Calculated properties

## Al2 In2 P1 Sb3 (P4̄m2)
r²SCAN results
formation energy: -0.3 eV/atom

## In2 Rb1 (Imma), in the CsIn₂ lattice
GGA-PBEsol results
calculated VBM–CBM gap: 0.0 eV

## Ag1 O2 Sr1 (Cmmm)
WC results
DOS near EF (about ±0.2 eV): 0.181 states/eV per atom

## Heusler TiPd2Sn (Fm-3m)
LDA results
formation energy: -0.6 eV/atom

## Cd2 Ni3 Si1 (R3̄m), in the Mg₂Ni₃Si lattice
GGA-PBEsol results
DOS near EF (about ±0.2 eV): 0.398 states/eV per atom

## As1 Cu2 (Fm3̄m)
MS1 results
DOS near EF (about ±0.2 eV): 0.369 states/eV per atom
mean carrier speed at the Fermi energy: 8.440 10⁵ m/s

## Cd1 Se1 (P6₃/mmc)
PET-OMat-S (machine-learned potential) results
atomic volume: 24 Å³ per atom
experiment: Cd1 Se1 (P63mc): volume = 28.05 Å³/atom (diffraction)

## C1 F2 Y2 (P3̄m1)
HSE results
calculated direct gap Eg,dir: 2.166 eV

## Cu2 Rb1 S4 V1 (Ama2)
HSE results
atomic volume: 24 Å³ per atom
experiment: volume = 22.71 Å³/atom (293 K, diffraction)

## Hg2 I6 Li1 Na1 (Cm)
PBEsol+D3 results
calculated direct gap Eg,dir: 1.377 eV

## I1 Sb1 Zn1 (Cmcm)
r2SCAN+D3(BJ) results
remark: doubtful: two programs disagree under rVV10
lowest optical-branch frequency at the BZ center (negative for an imaginary mode): 26.25 1/cm

## Ba1 Ca1 S4 Sr2 (P2/m)
r2SCAN+D3(BJ)-ATM results
remark: doubtful
me*: 0.43 m₀